Task: estimate the vdW-DF3-opt2 result for SiTe (space group No. 5).
Answer: average volume per atom 30.5 Å3/atom

Q: What does MACE-MPA-0 (machine-learned potential) give for LaZrNi2Ge2 (space group No. 164)?
A: The average volume per atom is 18.7 Å3/atom.

Task: estimate the r²SCAN result for ZrPd2Si3 (space group No. 139).
Answer: average volume per atom 16.2 Å3/atom

Task: estimate the MACE-MPA-0 (machine-learned potential) result for UReB3 (space group No. 194) (uniaxial strain ε = +1.6% along [11-20]).
Answer: average volume per atom 11.6 Å3/atom
Experiment gives unstrained UReB3 (P63/mmc) a volume of 11.40 Å³/atom (diffraction).

Task: estimate the r2SCAN+D3(BJ) result for WO2 (space group No. 141).
Answer: average volume per atom 10.7 Å3/atom
Experiment gives WO2 (P21/c) a volume of 11.09 Å³/atom (diffraction).

Task: estimate the r²SCAN result for Ti6IrBi (space group Pm-3).
Answer: average volume per atom 16.9 Å3/atom

Q: What does PBEsol give for Cs2MnF2I4 (space group No. 139)?
A: The average volume per atom is 36.5 Å3/atom.

Task: estimate the r²SCAN result for InTi2C (space group No. 166).
Answer: average volume per atom 15.1 Å3/atom

Q: What does BEEF-vdW give for AgCu (space group No. 123) (uniaxial strain ε = -2% along [100])?
A: The average volume per atom is 15.4 Å3/atom.

Q: What does LDA give for Pb2MgGeS4 (space group No. 25)?
A: The average volume per atom is 21.4 Å3/atom.

Q: What does PET-OMat-S (machine-learned potential) give for Cr6FeCo5 (space group No. 71)?
A: The average volume per atom is 11.5 Å3/atom.

Q: What does r²SCAN give for PdAgZnGa (space group No. 216)?
A: The average volume per atom is 15.0 Å3/atom.